Simulation summary

GGA-PBEsol predicts that V7Ru in No. 139 (uniaxial strain ε = -1.5% along [001]) has a near-Fermi-level density of states (DOS, window half-width ≈ 0.2 eV) of 1.054 states/eV per atom, a strain-induced change in total energy of 2.089 meV per atom and a σ_uniaxial (tensile > 0) of -3.562 GPa.
HISS predicts that CaIrO3 in No. 182 (biaxial ε_∥ = +0.5%, (0001) plane) has a near-Fermi-level density of states (DOS, window half-width ≈ 0.2 eV) of 0.373 states/eV per atom, a strain-induced change in total energy of 0.456 meV per atom and an average in-plane stress (tensile positive) of 1.060 GPa.
HSE06 predicts that Ga2BPAs2 in No. 44 (biaxial ε_∥ = +1%, (001) plane) has a calculated band gap of 1.04 eV.
GGA-PBEsol predicts that vacancy-ordered double perovskite Cs2PtCl6 (uniaxial strain ε = +1.6% along [110]) has a static relative permittivity of 5.7.
GGA-PBEsol gives Mg4Ta2O9 in No. 158 (remark: doubtful) an electron effective mass of 3.76 m_0.
MACE-MPA-0 (machine-learned potential) gives LaCoO3 in No. 127 a cell volume per atom of 11.9 Å^3/atom. When LaCoO3 (Pm-3m) is measured, the volume is 11.15 Å³/atom (diffraction).
SCAN+rVV10 predicts that TiMoReS6 in No. 8 has a near-Fermi-level density of states (DOS, window half-width ≈ 0.2 eV) of 0.170 states/eV per atom.
r2SCAN+rVV10 predicts that AuCu3-type YTl3 (remark: doubtful) has a near-Fermi-level density of states (DOS, window half-width ≈ 0.2 eV) of 0.462 states/eV per atom.
r²SCAN predicts that Hf4PbC2As in P-6m2 has a near-Fermi-level density of states (DOS, window half-width ≈ 0.2 eV) of 0.261 states/eV per atom.
GGA-PBEsol predicts that Hg2Zn5Te7 in No. 119 (remark: without LO-TO splitting) has a highest phonon wavenumber at q = 0 (without LO–TO splitting) of 193 cm⁻¹.
GGA-PBEsol predicts that Y2S2Te in No. 139 has a cell volume per atom of 26.0 Å^3/atom.
GGA-PBEsol gives Fe2Li6CuAg in No. 8 (in the Fe2Pd6CuAg lattice) a near-Fermi-level density of states (DOS, window half-width ≈ 0.2 eV) of 0.513 states/eV per atom, a spin polarization near the Fermi level of -10.30 % and a highest spin moment of any atom of 2.337 μB.
r²SCAN predicts that HgSnBi2 in No. 225 (P = 1.5 GPa) has a length of lattice vector a of 7.654 Å, a density ρ of 10.92 g/cc, an average nearest-neighbour interatomic distance of 3.314 Å, a shortest Sn nearest-neighbour distance of 3.314 Å, a distance from Sn to its farthest first-shell neighbor of 3.314 Å and a volume strain ε_V of -2.710 %.
r²SCAN predicts that stannite Cu2ZnGeSe4 in No. 121 (biaxial ε_∥ = +1.5%, (110) plane) has a strain perpendicular to the (110) plane of -1.090 %.
PET-OMAD-S (machine-learned potential) gives La2PdAs2 in P63/mmc a polycrystalline shear modulus in the Voigt-Reuss-Hill approximation of 29.63 GPa, a VRH Young's modulus of 79.02 GPa, an elastic modulus C11 of 127.4 GPa, an elastic modulus C12 of 78.60 GPa, an elastic modulus C13 of 59.85 GPa and an elastic modulus C33 of 85.65 GPa.
r²SCAN gives InAlO3 in No. 161 (biaxial ε_∥ = -1%, (10-10) plane) a static relative permittivity of 12.8.